formula, space group, case, measured, theory, remark, result
(112̄0) Zn₂HgS₃ surface, "R3m, #160", 7.8 Å thick film, -, SevenNet-0 (machine-learned potential), -, E_surf 0.2 J/m2
(100) GaAg₃Sr surface, "I4mm, #107", 7.0 Å thick film, -, r2SCAN+SOC, -, work function Φ 3.8 eV
Mn3PtNi4, Cmmm, -, -, WC, -, N(E) within ~0.4 eV of EF 1.061 states/eV per atom; near-EF spin polarization 24.61 %; maximum site-projected spin moment 3.569 μB
Sn₄NiLa₂, "Amm2, #38", -, -, r2SCAN, -, cell volume per atom 26 Å³/atom
SrPbH6, R-3, -, -, r2SCAN-L, -, N(E) within ~0.4 eV of EF 0.107 states/eV per atom
Al₃RhCu₂, "P4/mmm, #123", -, -, MACE-MPA-0 (machine-learned potential), -, cell volume per atom 13 Å³/atom
(101̄0) GaCoZr surface, "P6̄2m, #189", 7.9 Å thick film, -, r2SCAN, -, average nearest-neighbor distance ⟨dNN⟩ 2.452 Å; height difference between the highest and lowest nuclei in the film 6.253 Å; minimum atomic pair distance r_min 2.397 Å
wolframite-type magnesium molybdate, "P2/c, #13", "point defect Ag_Mg, 1 in every 4 substituted", "undoped MgMoO4 (C2/m): band gap = 4.97 eV (single crystal, optical absorption edge)", HSE06, -, computed largest gap near EF 1.270 eV; computed energy separation between the highest filled and lowest empty states 1.040 eV; total spin moment per cell 1 μB; maximum site-projected spin moment 0.536 μB
(112̄0) WNbTa₂C₃ surface, "R3m, #160", 7.7 Å thick film, -, HISS, -, computed energy band gap 0.0 eV
Cd4Al6O12S, I-43m, "neutral Cd-on-Al antisite, 46-atom cell", -, MS1, -, total spin moment per cell 0.999 μB; maximum site-projected spin moment 0.157 μB
Al₉Y₂Sr, "R3̄m, #166", "point defect Ba_Sr, 1 in every 4 substituted", -, LDA, -, N(E) within ~0.4 eV of EF 0.452 states/eV per atom
keatite (SiO2), P43212, "neutral Si vacancy (site 2 of 2), 36-atom cell", -, TASK, -, total spin moment per cell 4 μB; maximum site-projected spin moment 0.790 μB
astatine, "Cmce, #64", -, -, rVV10, -, cell volume per atom 45 Å³/atom
NiCo₅Fe₆, -, "(101̄0)-oriented slab, slab thickness ca. 10 Å, Miller indices {211} in the underlying cubic lattice, Pt substitution at the outermost Fe positions", -, r2SCAN, -, N(E) within ~0.2 eV of EF 0.563 states/eV per atom; near-EF spin polarization -54.11 %; maximum site-projected spin moment 3.172 μB
MnAgIn2S4, I-42m, -, -, vdW-DF2, -, N(E) within ~0.4 eV of EF 0.300 states/eV per atom; near-EF spin polarization -59.58 %; maximum site-projected spin moment 4.046 μB
(112̄0) InNiRbCl₆ surface, "P312, #149", 9.5 Å thick film, -, SOGGA, doubtful: it includes the strain energy of another functional's geometry, E_surf 0.2 J/m2
Al₄Pt₂Rh, "R3̄m, #166", -, -, PET-OMat-S (machine-learned potential), -, Hill shear modulus 81.80 GPa; isotropic Young's modulus in the Voigt–Reuss–Hill (VRH) scheme 209.3 GPa; c11 272.2 GPa; c12 108.3 GPa; c13 100.5 GPa; c33 262.4 GPa
Ge2SnF8, C2/m, "H substituting for F (site 3 of 3), 1 in 24", -, SevenNet-0 (machine-learned potential), doubtful: it includes the strain energy of another functional's geometry, ΔE_sub 3.6 eV
AlCu₂Pt, "C2/m, #12", "point defect Cu_Al⁰, 36-atom supercell", -, HSE03, -, N(E) within ~0.4 eV of EF 0.247 states/eV per atom
In₂CuPd₉, "P4/mmm, #123", -, -, BEEF-vdW, -, N(E) within ~0.4 eV of EF 0.813 states/eV per atom
(010) Zn₆TiZr₅ surface, "Cmmm, #65", 13.8 Å thick film, -, PBEsol, -, work function Φ 4.0 eV
La2Y4Sn3N2, I-4m2, -, -, SevenNet-0 (machine-learned potential), -, polycrystalline shear wave velocity 1.796 km/s; θD from the mean sound velocity 201.2 K
(112̄0) GaRaAs surface, "P3m1, #156", 10.9 Å thick film, -, HSE06, -, average nearest-neighbor distance ⟨dNN⟩ 2.865 Å; height difference between the highest and lowest nuclei in the film 9.057 Å; minimum atomic pair distance r_min 2.538 Å
Mn₂WReTa₄, "Pmm2, #25", -, -, MACE-MPA-0 (machine-learned potential), -, cell volume per atom 16 Å³/atom
BaSrAl2, Cmcm, -, -, MS1, -, N(E) within ~0.2 eV of EF 0.468 states/eV per atom
MnMgCd₆S₄Se₄, "P2/m, #10", -, -, PET-OMat-S (machine-learned potential), -, B0 64 GPa
(101̄1) Ca₂RaSb₂ surface, "P3̄m1, #164", 11.9 Å thick film, -, PBEsol, -, IP 3.5 eV
GaAuAg₂F₆, "C2/m, #12", "point defect Oᵢ⁰, 30-atom supercell", -, r2SCAN, -, total spin moment per cell 2 μB; maximum site-projected spin moment 0.673 μB
(100) cobalt tellurite surface, "Pnma, #62", 12.0 Å thick film, -, CHGNet 0.3.0 (machine-learned potential), not the ground state, E_surf 0.2 J/m2
RuMgLi₂O₄, "P2/m, #10", "point defect V_Ru⁰, 32-atom supercell", -, PBEsol+DMFT, -, max. long-lived d moment (PM state) 2.406 μB; largest instantaneous d-electron local moment 2.715 μB
(110) Zn₂Ca₃Sr surface, "P4mm, #99", 10.5 Å thick film, -, HSE06, doubtful, N(E) within ~0.2 eV of EF 0.798 states/eV per atom
Pb₂Si₃Ge₅, "Imm2, #44", -, -, PBEsol, -, E_form 0.2 eV per atom